DFT results

DFT-LDA run on CaPb2SnTe4 [P2/m], +2.4% strain along [001], no Poisson relaxation finished: calculated minimum vertical band gap = 0.630 eV
SCAN0 run on SnSi3 [Pmmn] finished: calculated minimum vertical band gap = 1.792 eV
HISS run on Al4NPAs2 [Amm2], on the lattice of Ga4NPAs2 finished: calculated minimum vertical band gap = 0.417 eV
TPSSh run on GaAlAsSb [P3m1] finished: calculated minimum vertical band gap = 0.945 eV
LDA (VWN) run on MgCdZn2O4 [I-4m2], +1% (001) biaxial strain finished: calculated minimum vertical band gap = 1.960 eV
evGW@r2SCAN run on wurtzite CdSe, uniaxial strain ε = +1% along [1-100] finished: calculated minimum vertical band gap = 1.627 eV; vs expt.: unstrained CdSe (P63mc): band gap = 1.74 eV (300 K)
HSE06 hybrid DFT run on BaZrN2 [R-3m] (remark: doubtful) finished: calculated minimum vertical band gap = 0.836 eV; vs expt.: BaZrN2 (P4/nmm): smallest direct gap = 1.99 eV (298 K, diffuse reflectance)
PBEsol+D3(BJ) run on NaBaSF [P4/nmm], uniaxial strain ε = +3.6% along [001] finished: calculated minimum vertical band gap = 3.361 eV
HSE06 hybrid DFT run on RbRhO2 [R-3m] finished: calculated minimum vertical band gap = 3.641 eV
RS-DDH run on Na2HgSiS3Se [Cm] finished: calculated minimum vertical band gap = 2.965 eV
HISS run on Na2MgSnSe4 [I-4], under 1 GPa finished: calculated minimum vertical band gap = 3.054 eV
r2SCAN+D3(BJ) run on AgNCO [P21/m], +1% (001) biaxial strain finished: calculated minimum vertical band gap = 3.473 eV
PBE0-1/3+SOC run on Cu2CdSnTe4 [I-42m] finished: calculated minimum vertical band gap = 1.478 eV
DFT-LDA run on Be3HgTe4 [P-43m], +3% (110) biaxial strain finished: calculated minimum vertical band gap = 0.760 eV
DFT (PBEsol) run on MgCN2 [P63/mmc], uniaxial strain ε = -2.4% along [1-100] finished: calculated minimum vertical band gap = 3.809 eV
r2SCAN meta-GGA run on MgCd5S6 [Cm], under biaxial strain of -3.6% in the (010) plane, other dimensions fixed finished: calculated minimum vertical band gap = 2.012 eV
r2SCANh run on Hg5Zn2Se7 [I-4m2] finished: calculated minimum vertical band gap = 0.317 eV
Hartree-Fock run on ordered Ge0.625Si0.375 [Pm] finished: calculated minimum vertical band gap = 6.022 eV
BLYP run on Mg2PbGeP4 [I-4] finished: calculated minimum vertical band gap = 0.565 eV
r2SCAN0 run on ScSbSe3 [P21/m] finished: calculated minimum vertical band gap = 2.181 eV
sX-LDA run on KSrI3 [Cmcm], at 2 GPa finished: calculated minimum vertical band gap = 4.354 eV
HISS run on KNaBa2Br6 [R3] finished: calculated minimum vertical band gap = 6.194 eV
TASK run on TiSi3C4 [P3m1] finished: calculated minimum vertical band gap = 1.945 eV
r2SCAN meta-GGA run on Hf3S5Se [Cm] finished: calculated minimum vertical band gap = 1.310 eV; vs expt.: Hf3S5Se (alloy, P-3m1): band gap = 1.73 eV (300 K, optical absorption edge)